First-principles data

[DFT-r2SCAN] Li2AgSn [F-43m]: density of states within about 0.4 eV of the Fermi energy = 0.252 states/eV per atom
[PBE+D3(BJ)] molybdenum tungsten sulfide MoWS4 [C2/m], two-dimensional (2D) nanosheet, 2 layers: theoretical minimum vertical band gap = 1.654 eV [measured: bulk MoWS4 (alloy, P63/mmc): smallest direct gap = 1.92 eV (80 K, reflectance)]
[DFT-PBE] Si3C [P-4m2], neutral Si interstitial, 32-atom cell: largest displacement magnitude among host-lattice atoms = 1.075 Å
[PET-OMat-S (machine-learned potential)] cadmium mercury selenide CdHgSe2 [P-4m2]: elastic Debye temperature θD = 161.3 K
[PET-MAD-S 1.6 (machine-learned potential)] C3GeSi8 [Pm]: formation energy per atom = 0.46 eV/atom
[DFT-PBE] indium aluminum oxide InAl3O6 [R3], neutral indium self-interstitial, 40-atom cell, from the pure elements: formation energy E_f = 9.94 eV
[PET-OMAD-S (machine-learned potential)] aluminum nitride AlN [F-43m]: formation energy per atom = -1.47 eV/atom [measured: AlN (hexagonal, P63mc): formation enthalpy = -318 kJ/mol, or -1.648 eV/atom (298 K)]
[DFT-r2SCAN] Al6SSe2Te3, two-dimensional (2D) nanosheet (remark: doubtful): ionization potential = 5.47 eV
[RPBE] hafnium tantalum selenide HfTaSe4, two-dimensional (2D) nanosheet, under -3% of biaxial strain in its plane: density of states within about 0.4 eV of the Fermi energy = 0.363 states/eV per atom
[DFT-PBEsol] niobium tungsten titanium oxide NbWTi2O8 [Cmmm]: cell length a = 6.619 Å, cell parameter along the b axis = 6.809 Å, c-axis lattice parameter = 5.798 Å
[DFT-PBE] CdHgSeTe [Pmm2], tellurium-site chlorine, 12.5% Cl: cell length a = 4.549 Å, cell parameter along the b axis = 4.560 Å, c-axis lattice parameter = 6.501 Å, average bond length at the dopant site (4 nearest neighbors) = 3.099 Å, volumetric strain based on volume per atom = 1.001 %
[DFT-PBE] thallium chloride TlCl [Fm-3m], (0 0 1) surface plane, 16.3 Å film: ⟨dNN⟩ = 3.142 Å, separation of the film's two opposite outermost atomic planes = 12.96 Å, separation of the closest pair of atoms = 3.110 Å
[DFT-PBE] intermetallic PtCuAl3 [P-3m1], neutral copper vacancy, 30-atom cell: density of states within about 0.4 eV of the Fermi energy = 0.201 states/eV per atom
[DFT-r2SCAN] lanthanum titanium molybdenum nitride La2TiMoN4 [P-6m2], neutral molybdenum vacancy, 32-atom cell, from the pure elements (remark: doubtful: it includes the strain energy of another functional's geometry): formation energy E_f = 4.88 eV
[DFT-r2SCAN] A15 SiV3 [Pm-3n], neutral silicon-on-vanadium antisite, 32-atom cell: density of states within about 0.4 eV of the Fermi energy = 0.907 states/eV per atom
[DFT-PBE] 2H-Se2W, selenium-site chlorine, 1 in 16 (remark: doubtful: it includes the strain energy of another functional's geometry): energy of substitution = 0.86 eV
[DFT-PBE] HgSSeZn (11-20) [P3m1], 8.0 Å film: ionization potential = 5.63 eV
[revPBE] LiO [P-62m]: theoretical largest eigenvalue gap in the neighborhood of the Fermi level = 1.879 eV, theoretical energy gap between occupied and unoccupied states = 1.879 eV [measured: LiO (P63/mmc): optical gap = 3.0 eV (powder, 295 K, UV/Vis diffuse reflectance)]
[DFT (LDA)] MoPt2-type Pt2V (0 0 1) [Immm], 16.9 Å film (remark: doubtful: it includes the strain energy of another functional's geometry): surface energy per unit area = 2.86 J m-2
[DFT-PBE] intermetallic Co3NiCu [Imm2]: net magnetization = 1.09 μ_B/atom
[DFT-PBE] MoCrO5S [Pm] (remark: doubtful: it includes the strain energy of another functional's geometry): formation energy per atom = -1.46 eV/atom
[DFT-r2SCAN] strontium platinum arsenide SrPtAs [P6_3/mmc], neutral platinum vacancy, 24-atom cell, from the pure elements: formation energy E_f = 1.18 eV
[optB88-vdW] tungsten rhenium sulfide WReS4 [Cm], two-dimensional (2D) nanosheet, 2 layers: theoretical bandgap = 0.00 eV
[DFT (LDA)] AgInSn [P3m1], (11-20) surface, 5.2 Å film: work function Φ = 4.45 eV